Calculated properties

Experiment gives ZnO (P63mc) a volume of 11.80 Å³/atom (diffraction). With r²SCAN, we obtain for ZnO (space group I-43m) a volume of 14.9 Å³/atom.

With r2SCAN+U+rVV10, we obtain for YVI5 (space group C2/m) a volume of 37.9 Å³/atom.

Experimentally, SrNiF6 (R-3m) has a volume of 12.02 Å³/atom (diffraction). With HSE06, we obtain for SrNiF6 (space group R-3) a volume of 12.4 Å³/atom.

With r2SCAN+rVV10, we obtain for Rh2TeO6 (space group P-31m) a volume of 11.8 Å³/atom.

Calculations on Ba2MgIrO6 (space group Fm-3m) with HSE06 yield a volume of 13.1 Å³/atom.

Calculations on Sr3Nb2CS4 (space group P2_1/c) with r²SCAN yield a volume of 22.8 Å³/atom.

With r²SCAN, we obtain for Cs4LiInSn3 (space group Cc) a volume of 44.5 Å³/atom.

With r2SCAN+rVV10, we obtain for CdAlGeAs3 (space group I-4) a volume of 24.1 Å³/atom.

With r²SCAN, we obtain for LuAl3O6 (space group P2_1/c) (non-spin-polarized) a volume of 9.5 Å³/atom.

Measurements on NbBO4 (I41/amd) find a volume of 8.81 Å³/atom (diffraction). With r²SCAN, we obtain for NbBO4 (space group I4_1/a) a volume of 8.2 Å³/atom.

With r²SCAN, we obtain for Cd3InCr8AsS15 (space group Pm) a volume of 19.6 Å³/atom.

With r2SCAN+rVV10, we obtain for Be4P2Te (space group P3m1) a volume of 15.7 Å³/atom.

With r2SCAN+D4, we obtain for Sc2Br3 (space group C2/m) (no spin) a volume of 28.4 Å³/atom.

With r²SCAN, we obtain for LaHfCoSi (space group Amm2) a volume of 21.0 Å³/atom.

In the lab, MnO (Fm-3m) shows a volume of 10.98 Å³/atom (diffraction). Calculations on MnO (space group Pbca) with r2SCAN+U yield a volume of 13.9 Å³/atom.

Measurements on AuSe (C2/m) find a volume of 23.02 Å³/atom (diffraction). With r²SCAN, we obtain for AuSe (space group C2/m) a volume of 25.1 Å³/atom.